alpha-lead monoxide, two-dimensional (2D) nanosheet, thickness of 2 layers / PBE0@PBE / computed Eg 3.58 eV [measured: bulk PbO (tetragonal alpha-PbO (litharge), P4/nmm): band gap = 1.8 eV (single crystal, reflectivity)]
α-quartz silicon dioxide(0001) slab, 9.1 Å thin film / HSE06@PBE / computed Eg 5.63 eV [measured: bulk SiO2 (quartz, P3121): band gap = 9.0 eV (approximate)]
HfTi2Nb3C6 (C2/m) / LAK / computed Eg 0.00 eV
WSSe (P-3m1) / PBE+D3(BJ) / computed Eg 0.22 eV [measured: WSSe (P3m1): optical gap = 1.9 eV (film, 1 layer, 0 K, photoluminescence)]
ordered Cd0.5Zn0.5Te0.25Se0.75 (R3m) / DFT (LDA) / computed Eg 0.49 eV
monoclinic InGaO3 (C2/m), (100) surface, 12.7 Å film / hybrid DFT (HSE06) / computed Eg 3.47 eV [measured: bulk InGaO3 (β-Ga2O3 type, C2/m): band gap = 3.3 eV (approximate)]
Bi4PO4Cl (C2/m) / PBE+D3(BJ) / computed Eg 0.46 eV
CdZnSSe (R3m), (11-20) surface, 8.1 Å film / DFT-PBEsol / computed Eg 1.76 eV [measured: Cd0.5Zn0.5S0.5Se0.5 (wurtzite, P63mc): band gap = 2.43 eV (film, 300 K, optical transmission)]
CdSe (cadmium selenide), (10-10)-oriented film, t ≈ 15 Å, outermost Se atoms replaced with Te / hybrid DFT (HSE06) / computed Eg 1.45 eV
NaCoF4(010) slab (Cmmm), 7.1 Å thin film / PBEsol+U / computed Eg 2.19 eV
Li2Ag(11-20) slab (R3m), 7.4 Å thin film / DFT-PBEsol / computed Eg 0.00 eV
ThGeO4 (thorium germanate) (I41/a) / DFT (r2SCAN) / computed Eg 4.88 eV